{"compound": "cubic ZnHF", "space_group": "#216", "method": "PBE", "volume [Å^3/atom]": 10}
{"compound": "MnCoPt3Pd3", "space_group": "P-4m2", "method": "PET-OMat-S (machine-learned potential)", "volume [Å^3/atom]": 15}
{"compound": "monoclinic WMoSi4", "space_group": "#12", "method": "LDA", "volume [Å^3/atom]": 13}
{"compound": "tetragonal Co2ZrSi2", "space_group": "#139", "system": "-1.5% (001) biaxial strain", "method": "PET-OMAD-S (machine-learned potential)", "volume [Å^3/atom]": 13}
{"compound": "GeO2", "space_group": "Fddd", "measured": "GeO2 (P42/mnm): volume = 9.26 Å³/atom (diffraction)", "method": "PBEsol", "remark": "doubtful", "volume [Å^3/atom]": 17}
{"compound": "monoclinic ZnIn6SiN8", "space_group": "#6", "method": "WC", "volume [Å^3/atom]": 15}
{"compound": "rhombohedral ZrTa6C7", "space_group": "#166", "method": "PBEsol", "volume [Å^3/atom]": 11}
{"compound": "BaSrZrTiO6", "space_group": "P4/n", "method": "SevenNet-0+D3(BJ) (machine-learned potential)", "volume [Å^3/atom]": 14}
{"compound": "In3GaP3As", "space_group": "Imm2", "system": "Imm2 order with 42% unlike pairs", "method": "PBE", "volume [Å^3/atom]": 26}
{"compound": "L12 YTl3", "measured": "volume = 25.63 Å³/atom (diffraction)", "method": "LDA", "volume [Å^3/atom]": 25}
{"compound": "cubic GeTe", "space_group": "#225", "measured": "volume = 26.81 Å³/atom (diffraction)", "method": "PBE+SOC", "volume [Å^3/atom]": 27}
{"compound": "orthorhombic TmCoZn2As3", "space_group": "#62", "method": "PBE", "volume [Å^3/atom]": 18}
{"compound": "monoclinic GePb2C3", "space_group": "#12", "method": "PBEsol", "volume [Å^3/atom]": 17}
{"compound": "monoclinic PtCu5", "space_group": "#12", "method": "PBEsol", "volume [Å^3/atom]": 12}
{"compound": "wurtzite MgO", "space_group": "P63mc", "measured": "MgO (Fm-3m): volume = 9.44 Å³/atom (diffraction)", "method": "PBE+D3(BJ)", "volume [Å^3/atom]": 12}
{"compound": "orthorhombic Ti4CN3", "space_group": "#65", "system": "-0.5% (100) biaxial strain", "method": "SevenNet-l3i5 (machine-learned potential)", "volume [Å^3/atom]": 10}
{"compound": "IrAuCd4Al2", "space_group": "R3m", "method": "PBEsol", "volume [Å^3/atom]": 19}
{"compound": "hexagonal TiSiO4", "space_group": "#187", "system": "+2% axial strain in the [1-100] direction", "method": "rigid-ion Morse (force field)", "volume [Å^3/atom]": 20}
{"compound": "rock-salt AgCl", "space_group": "Fm-3m", "measured": "volume = 21.33 Å³/atom (diffraction)", "method": "PBE", "volume [Å^3/atom]": 22}
{"compound": "orthorhombic Si2CO6", "space_group": "#21", "method": "SevenNet-l3i5 (machine-learned potential)", "volume [Å^3/atom]": 12}
{"compound": "ScInGaAlO6", "space_group": "R3", "system": "-3% biaxial strain in the (0001) plane", "method": "PBE", "volume [Å^3/atom]": 10}
{"compound": "CuPt-type InGaP2", "method": "GFN1-xTB (tight binding)", "volume [Å^3/atom]": 24}
{"compound": "PbZrO3", "space_group": "P4mm", "measured": "PbZrO3 (Pbam): volume = 14.27 Å³/atom (100 K, diffraction)", "method": "LDA", "volume [Å^3/atom]": 14}
{"compound": "1T-HfS2", "space_group": "#164", "method": "rev-vdW-DF2", "volume [Å^3/atom]": 22}
{"compound": "orthorhombic In2GaP2As", "space_group": "#44", "method": "PBEsol", "volume [Å^3/atom]": 24}
{"compound": "TiGeO4", "space_group": "Cmmm", "method": "PBE", "volume [Å^3/atom]": 10}
{"compound": "monoclinic SnGe3Se2Te2", "space_group": "#6", "system": "-1% (001) biaxial strain", "method": "rev-vdW-DF2", "volume [Å^3/atom]": 26}
{"compound": "anatase (TiO2)", "system": "-2% (100) biaxial strain", "measured": "unstrained TiO2 (I41/amd): volume = 11.37 Å³/atom (298 K, diffraction)", "method": "Buckingham (force field)", "volume [Å^3/atom]": 11}
{"compound": "PbHfO3", "space_group": "R3m", "system": "+2% biaxial strain in the (0001) plane", "measured": "unstrained PbHfO3 (Pbam): volume = 13.97 Å³/atom (diffraction)", "method": "LDA", "volume [Å^3/atom]": 14}
{"compound": "monoclinic HfZrO4", "space_group": "#7", "system": "+1.5% (100) biaxial strain", "method": "PBE", "volume [Å^3/atom]": 12}
{"compound": "L12 FeNi3", "system": "+1.5% axial strain in the [001] direction", "measured": "unstrained FeNi3 (Pm-3m): volume = 11.14 Å³/atom (diffraction)", "method": "EAM (force field)", "volume [Å^3/atom]": 10}
{"compound": "LiBiV2O7", "space_group": "C2", "method": "PBEsol", "volume [Å^3/atom]": 14}